{"formula": "scheelite-type sodium metaperiodate", "xc": "r²SCAN", "electronic permittivity by r2SCAN": 2.99}
{"formula": "cubic CsFeO₂", "xc": "r²SCAN", "largest atomic moment [μB]": 3.45, "magnetisation [T]": 0.00, "lead of parallel spins over the best other order [meV per magnetic atom]": -555, "expt.": "CsFeO2 (Pbca): ordered moment 3.9 μB (for Fe, neutron powder diffraction)"}